{"formula": "In2AlN2As", "sg": "P3m1, no. 156", "xc": "r²SCAN", "ρ_calc [g/cc]": 5.691, "average nearest-neighbor distance ⟨dNN⟩ [Å]": 2.117, "a-axis length [Å]": 3.649, "lattice parameter c [Å]": 18.19, "average of the 4 shortest interatomic distances from the As site [Å]": 2.485}
{"formula": "Ca3ZnO4", "sg": "Pm, no. 6", "xc": "r²SCAN", "ρ_calc [g/cc]": 3.380, "average nearest-neighbor distance ⟨dNN⟩ [Å]": 2.149, "a-axis length [Å]": 4.784, "lattice parameter b [Å]": 3.833, "lattice parameter c [Å]": 6.687, "conventional unit-cell parameter β [°]": 90.10}
{"formula": "Mg3Hf3Ni5Pd", "sg": "Cmm2, no. 35", "xc": "r²SCAN", "ρ_calc [g/cc]": 8.943, "average nearest-neighbor distance ⟨dNN⟩ [Å]": 2.667, "a-axis length [Å]": 4.455, "lattice parameter b [Å]": 13.38, "lattice parameter c [Å]": 6.284, "avg. distance from Pd to its 14 NNs [Å]": 2.927}
{"formula": "SrCaAgAs", "sg": "F-43m, no. 216", "xc": "HSE", "ρ_calc [g/cc]": 4.873, "average nearest-neighbor distance ⟨dNN⟩ [Å]": 3.251, "a-axis length [Å]": 7.508, "average of the 8 shortest interatomic distances from the As site [Å]": 3.251}
{"formula": "Hg2CdZnO4", "sg": "I-42m", "xc": "GGA-PBEsol", "ρ_calc [g/cc]": 8.611, "average nearest-neighbor distance ⟨dNN⟩ [Å]": 2.063, "a-axis length [Å]": 4.935, "lattice parameter c [Å]": 10.18, "average of the 4 shortest interatomic distances from the Hg site [Å]": 2.257}
{"formula": "Al3P2Sb", "sg": "Cm, no. 8", "xc": "r²SCAN", "ρ_calc [g/cc]": 3.152, "average nearest-neighbor distance ⟨dNN⟩ [Å]": 2.419, "a-axis length [Å]": 17.57, "lattice parameter b [Å]": 4.034, "lattice parameter c [Å]": 8.091, "conventional unit-cell parameter β [°]": 103.5}
{"formula": "Co2AlSi", "sg": "Fm-3m, no. 225", "case": "+1.6% biaxial strain in the (110) plane", "xc": "r²SCAN", "ρ_calc [g/cc]": 6.511, "average nearest-neighbor distance ⟨dNN⟩ [Å]": 2.405, "smallest first-neighbour distance of cobalt [Å]": 2.402, "maximum first-shell bond length around cobalt [Å]": 2.455, "lattice strain Δd/d0 of the (110) planes [%]": -1.093}
{"formula": "ZrAg5O3", "sg": "P31m", "xc": "GGA-PBEsol", "ρ_calc [g/cc]": 8.470, "average nearest-neighbor distance ⟨dNN⟩ [Å]": 2.226, "a-axis length [Å]": 5.321, "lattice parameter c [Å]": 5.426, "average of the 3 shortest interatomic distances from the Ag site [Å]": 2.465}
{"formula": "NaAlTe2", "sg": "I4/mcm, no. 140", "xc": "r²SCAN", "ρ_calc [g/cc]": 4.305, "average nearest-neighbor distance ⟨dNN⟩ [Å]": 2.840, "a-axis length [Å]": 8.285, "lattice parameter c [Å]": 6.858, "avg. distance from Te to its 2 NNs [Å]": 2.644, "experimental value": "a = 8.31 Å"}
{"formula": "RuCu3", "sg": "I4/mmm, no. 139", "xc": "r²SCAN", "ρ_calc [g/cc]": 9.986, "average nearest-neighbor distance ⟨dNN⟩ [Å]": 2.561, "a-axis length [Å]": 3.702, "lattice parameter c [Å]": 7.079, "average of the 12 shortest interatomic distances from the Cu site [Å]": 2.580}
{"formula": "Co2Si", "sg": "P-62m, no. 189", "xc": "r²SCAN", "ρ_calc [g/cc]": 7.305, "average nearest-neighbor distance ⟨dNN⟩ [Å]": 2.259, "a-axis length [Å]": 5.773, "lattice parameter c [Å]": 3.448, "average distance from the Co site to the atoms in its nearest-neighbour shell [Å]": 2.471, "experimental value": "Co2Si (C37, Pnma): density 7.28 g/cm³"}
{"formula": "SrP", "sg": "P-62m, no. 189", "xc": "r²SCAN", "ρ_calc [g/cc]": 3.456, "average nearest-neighbor distance ⟨dNN⟩ [Å]": 2.686, "a-axis length [Å]": 8.076, "lattice parameter c [Å]": 6.052, "average of the 6 shortest interatomic distances from the Sr site [Å]": 3.117, "experimental value": "a = 8.04, c = 6.031 Å (diffraction)"}
{"formula": "Mo3In", "sg": "P4/mmm, no. 123", "xc": "r²SCAN", "ρ_calc [g/cc]": 9.826, "average nearest-neighbor distance ⟨dNN⟩ [Å]": 2.746, "a-axis length [Å]": 3.330, "lattice parameter c [Å]": 6.137, "average distance from the Mo site to the atoms in its nearest-neighbour shell [Å]": 2.860}
{"formula": "LiGaSn", "sg": "Fmmm, no. 69", "xc": "r²SCAN", "ρ_calc [g/cc]": 4.967, "average nearest-neighbor distance ⟨dNN⟩ [Å]": 2.665, "a-axis length [Å]": 5.061, "lattice parameter b [Å]": 9.680, "lattice parameter c [Å]": 10.67, "average of the 10 shortest interatomic distances from the Li site [Å]": 2.829}
{"formula": "Sm6Zn2CuAl3", "sg": "Cmmm, no. 65", "xc": "GGA-PBEsol", "ρ_calc [g/cc]": 6.828, "average nearest-neighbor distance ⟨dNN⟩ [Å]": 3.104, "a-axis length [Å]": 5.067, "lattice parameter b [Å]": 15.21, "lattice parameter c [Å]": 7.432, "avg. distance from Zn to its 8 NNs [Å]": 3.114}
{"formula": "MgZn2S2Se", "sg": "Imm2, no. 44", "xc": "r²SCAN", "ρ_calc [g/cc]": 3.815, "average nearest-neighbor distance ⟨dNN⟩ [Å]": 2.385, "a-axis length [Å]": 3.924, "lattice parameter b [Å]": 3.943, "lattice parameter c [Å]": 16.77, "average of the 4 shortest interatomic distances from the Mg site [Å]": 2.488}
{"formula": "MoRu2RhAl2", "sg": "P4mm", "xc": "r²SCAN", "ρ_calc [g/cc]": 9.209, "average nearest-neighbor distance ⟨dNN⟩ [Å]": 2.581, "a-axis length [Å]": 2.938, "lattice parameter c [Å]": 9.503, "average of the 14 shortest interatomic distances from the Mo site [Å]": 2.851}
{"formula": "Sr2Pd", "sg": "I4/mmm, no. 139", "xc": "r²SCAN", "ρ_calc [g/cc]": 4.489, "average nearest-neighbor distance ⟨dNN⟩ [Å]": 3.227, "a-axis length [Å]": 3.808, "lattice parameter c [Å]": 14.37, "average of the 8 shortest interatomic distances from the Pd site [Å]": 3.227}
{"formula": "Ta3Pd2", "sg": "I4/mmm, no. 139", "xc": "r²SCAN", "ρ_calc [g/cc]": 15.04, "average nearest-neighbor distance ⟨dNN⟩ [Å]": 2.743, "a-axis length [Å]": 3.277, "lattice parameter c [Å]": 15.54, "average distance from the Ta site to the atoms in its nearest-neighbour shell [Å]": 2.931}
{"formula": "YAgAs", "sg": "P63/mmc, no. 194", "xc": "r²SCAN", "ρ_calc [g/cc]": 7.146, "average nearest-neighbor distance ⟨dNN⟩ [Å]": 2.760, "a-axis length [Å]": 4.433, "lattice parameter c [Å]": 7.420, "average of the 3 shortest interatomic distances from the Ag site [Å]": 2.559}
{"formula": "Zr2Mo3Ir", "sg": "R-3m", "xc": "r²SCAN", "ρ_calc [g/cc]": 10.32, "average nearest-neighbor distance ⟨dNN⟩ [Å]": 2.774, "a-axis length [Å]": 5.206, "lattice parameter c [Å]": 13.62, "average of the 6 shortest interatomic distances from the Mo site [Å]": 2.643}
{"formula": "ZrMn2As2", "sg": "I4/mmm, no. 139", "xc": "r²SCAN", "ρ_calc [g/cc]": 7.021, "average nearest-neighbor distance ⟨dNN⟩ [Å]": 2.576, "a-axis length [Å]": 3.714, "lattice parameter c [Å]": 12.03, "average of the 4 shortest interatomic distances from the Mn site [Å]": 2.481}
{"formula": "Sc3GaSe4Te2", "sg": "C2, no. 5", "xc": "GGA-PBEsol", "ρ_calc [g/cc]": 5.008, "average nearest-neighbor distance ⟨dNN⟩ [Å]": 2.652, "a-axis length [Å]": 6.604, "lattice parameter b [Å]": 12.39, "lattice parameter c [Å]": 6.604, "conventional unit-cell parameter β [°]": 107.9}
{"formula": "Zn2AgGa", "sg": "P4/mmm, no. 123", "xc": "r²SCAN", "ρ_calc [g/cc]": 8.124, "average nearest-neighbor distance ⟨dNN⟩ [Å]": 2.792, "a-axis length [Å]": 2.792, "lattice parameter c [Å]": 8.083, "average of the 13 shortest interatomic distances from the Zn site [Å]": 2.902}
{"formula": "NiAuAg2", "sg": "R3m", "xc": "GGA-PBEsol", "ρ_calc [g/cc]": 12.84, "average nearest-neighbor distance ⟨dNN⟩ [Å]": 2.680, "a-axis length [Å]": 2.801, "lattice parameter c [Å]": 26.91, "average of the 12 shortest interatomic distances from the Ni site [Å]": 2.721}
{"formula": "Hf8Pd", "sg": "I4/mmm, no. 139", "xc": "r²SCAN", "ρ_calc [g/cc]": 13.30, "average nearest-neighbor distance ⟨dNN⟩ [Å]": 3.093, "a-axis length [Å]": 9.318, "lattice parameter c [Å]": 4.413, "average distance from the Hf site to the atoms in its nearest-neighbour shell [Å]": 3.223}
{"formula": "CaIrGaMg", "sg": "R3m, no. 160", "xc": "r²SCAN", "ρ_calc [g/cc]": 6.092, "average nearest-neighbor distance ⟨dNN⟩ [Å]": 2.662, "a-axis length [Å]": 4.453, "lattice parameter c [Å]": 15.54, "average of the 6 shortest interatomic distances from the Mg site [Å]": 2.634}
{"formula": "MgHg4S3Te2", "sg": "R3m, no. 160", "xc": "r²SCAN", "ρ_calc [g/cc]": 6.681, "average nearest-neighbor distance ⟨dNN⟩ [Å]": 2.625, "a-axis length [Å]": 4.353, "lattice parameter c [Å]": 53.52, "average of the 4 shortest interatomic distances from the Hg site [Å]": 2.656}
{"formula": "NbWTiO9", "sg": "P3m1, no. 156", "xc": "r²SCAN", "ρ_calc [g/cc]": 4.499, "a-axis length [Å]": 5.441}
{"formula": "LuZrGe4", "sg": "Pm", "xc": "r²SCAN", "ρ_calc [g/cc]": 8.081, "average nearest-neighbor distance ⟨dNN⟩ [Å]": 2.690, "a-axis length [Å]": 3.864, "lattice parameter b [Å]": 3.791, "lattice parameter c [Å]": 8.046, "conventional unit-cell parameter β [°]": 103.9}
{"formula": "Zr4AsP", "sg": "Imma", "xc": "r²SCAN", "ρ_calc [g/cc]": 6.783, "average nearest-neighbor distance ⟨dNN⟩ [Å]": 2.755, "a-axis length [Å]": 5.492, "lattice parameter b [Å]": 5.494, "lattice parameter c [Å]": 15.28, "avg. distance from As to its 9 NNs [Å]": 2.838}
{"formula": "Ca3MoO6", "sg": "C2/m, no. 12", "xc": "HSE", "ρ_calc [g/cc]": 3.969, "average nearest-neighbor distance ⟨dNN⟩ [Å]": 2.030, "a-axis length [Å]": 9.706, "lattice parameter b [Å]": 5.712, "lattice parameter c [Å]": 5.653, "conventional unit-cell parameter β [°]": 123.5}